PET-MAD-S 1.6 (machine-learned potential) run on SnGeS4 (Pc, no. 7) finished: Hill shear modulus = 14.15 GPa, isotropic Young's modulus in the Voigt–Reuss–Hill (VRH) scheme = 34.60 GPa, Γ-point frequency of the computational cell's topmost phonon branch = 406.0 cm⁻¹, energy of mixing ΔE_mix (reference states: SnS2 and GeS2, both in space group Pna21) = -3.543 meV/atom, VRH Poisson's ratio = 0.222, longitudinal wave speed cL in a polycrystal = 3.410 km s⁻¹
PET-OMAD-S (machine-learned potential) run on KAuI2 (potassium diiodoaurate) (P63/mmc, no. 194) finished: formation energy = -0.74 eV per atom
optB88-vdW run on Ca2SCl2 (P-3m1, no. 164) finished: bulk modulus B = 31 GPa
r2SCAN run on VRh (P2/m), +1% biaxial strain in the (001) plane finished: atomic volume = 13.6 Å^3/atom; vs experimental value: unstrained VRh (P4/mmm): volume = 13.58 Å³/atom (diffraction)
MACE-MPA-0 (machine-learned potential) run on NbZnIn2 (P4/mmm, no. 123) finished: C44 = 71.49 GPa, VRH Poisson's ratio = 0.301, longitudinal wave speed cL in a polycrystal = 4.376 km s⁻¹, transverse sound velocity vt of the polycrystalline aggregate = 2.336 km s⁻¹, Debye temperature from elastic constants = 292.3 K
PBEsol run on RbYS2 (R-3m, no. 166), at 0.5 GPa finished: lowest zone-center optical phonon frequency (negative if imaginary) = 80.22 cm⁻¹, average κL at room temperature = 4.479 W/m-K, lattice thermal conductivity perpendicular to the c axis at room temperature = 5.044 W/m-K, lattice thermal conductivity parallel to c (300 K) = 3.349 W/m-K, mean phonon thermal conductivity κph at room temperature, excluding phonon-isotope scattering = 4.526 W/m-K
MGGAC run on α-MnSe (Fm-3m) (remark: not the ground state) finished: largest on-site spin moment = 4.580 μB
rVV10 run on TiSnS4 (Cm, no. 8) finished: atomic volume = 21.9 Å^3/atom
r²SCAN+rVV10 run on InGa5BAs7 (R3m, no. 160), -1.5% uniaxial strain along [0001] finished: calculated energy band gap = 0.00 eV
GFN1-xTB (tight binding) run on 3R-MoS2 (R3m), +2% uniaxial strain along [1-100], other dimensions held (remark: doubtful: it relaxed to a cell whose proportions differ from the given one's by over 8%) finished: lowest zone-center optical phonon frequency (negative if imaginary) = 232.4 cm⁻¹
LAK run on Ti2MoCu (Fm-3m, no. 225) finished: formation energy = -0.09 eV per atom
LDA run on CsRbCdZn2O4 (Cm) (remark: doubtful: it includes the strain energy of another functional's geometry) finished: formation energy = -1.49 eV per atom